Simulation summary

Calculations on CdBH5 (C2/c) with WC yield a calculated electronic band gap of 2.20 eV.
Calculations on K3RbPbP2 (R3m) with rSCAN yield a formation energy per atom of -0.18 eV/atom.
With rev-vdW-DF2, we obtain for LiO2Cl (Cmcm) a mean atomic volume of 13.9 Å³ per atom. Experiment gives LiO2Cl (P42/ncm) a volume of 14.35 Å³/atom (293 K, diffraction).
Calculations on ZrNbMo2S8 (P-6m2) with rev-vdW-DF2 yield a calculated electronic band gap of 0.00 eV.
With rVV10, we obtain for InSnCrCl6 (P3) a formation energy per atom of -1.24 eV/atom.
With HSE06, we obtain for SrNiO3 (P63mc) (under biaxial strain of -0.75% in the (11-20) plane) a unit-cell edge length a of 5.379 angstrom, a c-axis lattice parameter of 4.742 angstrom, a density of 5.403 g/cm^3, an average nearest-neighbor distance ⟨dNN⟩ of 2.003 angstrom, a shortest O–neighbor distance in the first coordination shell of 1.842 angstrom and a first-shell O bond distance (max.) of 1.855 angstrom.
With r2SCAN, we obtain for VWMoMn (P42/mmc) a mean atomic volume of 13.9 Å³ per atom.
Calculations on Cs2TaBr6 (Fm-3m) with HSE06 yield a mean atomic volume of 36.9 Å³ per atom.
With PET-OMat-S (machine-learned potential), we obtain for Pb2Si11C (Imm2) a bulk elastic modulus of 75 GPa.
With LDA, we obtain for Au2AgCu2Ga2 (C2/m) a formation energy per atom of -0.10 eV/atom.
Calculations on WAlO4 (Immm) (at 10 GPa) with PBEsol (remark: doubtful: the cells may differ in a second way, such as a distortion that only some of them made, so their differences needn't come from the stated change) yield a mean atomic volume of 9.7 Å³ per atom. As measured, WAlO4 (C2/m) at ambient pressure has a volume of 9.78 Å³/atom (diffraction).
With HSE06, we obtain for Ti3VAl2N2 (P-6m2) a calculated electronic band gap of 0.00 eV.
With HSE06, we obtain for LaCoAuGa2 (P4/nmm) a DOS near EF (about ±0.2 eV) of 0.577 states/eV per atom.
With HSE12s, we obtain for RhPd3 (C2/m) a calculated electronic band gap of 0.00 eV.
With PBEsol, we obtain for MnFePd2 (I4/mmm) (on the lattice of TiFePd2) a DOS near EF (about ±0.2 eV) of 0.922 states/eV per atom, a mean Fermi speed of 3.123 10⁵ m/s, a degree of spin polarisation around EF of -59.35 %, a Hill shear modulus of 61.01 GPa, an aggregate Young's modulus Y (VRH) of 162.1 GPa and an elastic modulus C11 of 198.8 GPa.
With r2SCAN+rVV10, we obtain for IrNiCu2 (C2/m) (under biaxial strain of -1% in the (100) plane) a DOS near EF (about ±0.2 eV) of 0.853 states/eV per atom and a mean Fermi speed of 3.186 10⁵ m/s.
With mBEEF, we obtain for TaHf7N4 (P3m1) a DOS near EF (about ±0.4 eV) of 0.539 states/eV per atom.
Calculations on VO2(R) (+2.25% [110]/[001] shear strain) with HSE06 (remark: doubtful: the cells may be in different spin or electronic states, so their differences needn't come from the stated change) yield a calculated electronic band gap of 0.62 eV. Experiment gives unstrained VO2 (monoclinic) a band gap of 0.7 eV (semiconducting phase below 68 C).
With HSE06+D3(BJ), we obtain for C10H10Cl4N2Zn (P21/c) (remark: doubtful: the cell isn't fully relaxed) a mean atomic volume of 12.3 Å³ per atom. Experimentally, it has a volume of 12.59 Å³/atom (173 K, diffraction).
Calculations on HfFeIr6 (Fm-3m) with r2SCAN (remark: not the ground state) yield a density of 19.61 g/cm^3, an average nearest-neighbor distance ⟨dNN⟩ of 2.749 angstrom, a unit-cell edge length a of 7.775 angstrom and an average distance from the Fe site to its 12 nearest neighbors of 2.749 angstrom.
Calculations on MoZn5 (P-62m) with optB88-vdW yield a DOS near EF (about ±0.2 eV) of 0.490 states/eV per atom.
With HSE06+D3, we obtain for CAuClSe (Cmcm) (under biaxial strain of -0.5% in the (010) plane) a unit-cell edge length a of 4.131 angstrom, a length of lattice vector b of 17.19 angstrom, a c-axis lattice parameter of 6.598 angstrom, a density of 4.585 g/cm^3, an average nearest-neighbor distance ⟨dNN⟩ of 1.856 angstrom and a shortest Au–neighbor distance in the first coordination shell of 1.883 angstrom.
Calculations on BeCdSnGeP4 (I-4) with PBEsol yield a hole effective mass (harmonic mean over directions) of 0.193 m0.
Calculations on ScGe2BiTe5 (P3m1) (-2% biaxial strain in the (0001) plane) with r2SCAN+rVV10 yield a calculated electronic band gap of 0.60 eV.
With r2SCAN, we obtain for FeZn7 (Fm-3m) (remark: doubtful) a mean atomic volume of 13.6 Å³ per atom.
Calculations on ScTa2Ga4 (I4/mmm) with r2SCAN+D3(BJ)-ATM yield a formation energy per atom of -0.44 eV/atom.
With PBEsol+U, we obtain for DyCu3B2 (P6/mmm) (remark: doubtful) a DOS near EF (about ±0.2 eV) of 0.530 states/eV per atom.
Calculations on Pt5Ga3 (Pbam) (uniaxial strain ε = -2% along [001]) with rMS-RPBEl yield a DOS near EF (about ±0.4 eV) of 0.283 states/eV per atom.
With r2SCAN, we obtain for PdPtB (P2/m) (under biaxial strain of +2.25% in the (001) plane) a calculated electronic band gap of 0.00 eV.
Calculations on Hf2Ti2Al3 (P6/mmm) (uniaxial strain ε = +3% along [1-100]) with WC yield a calculated electronic band gap of 0.00 eV.
With HSE06, we obtain for TaNbVN3 (P3m1) a DOS near EF (about ±0.2 eV) of 0.028 states/eV per atom.
With LAK, we obtain for Ca5Au4In (P4/mmm) a DOS near EF (about ±0.2 eV) of 0.604 states/eV per atom.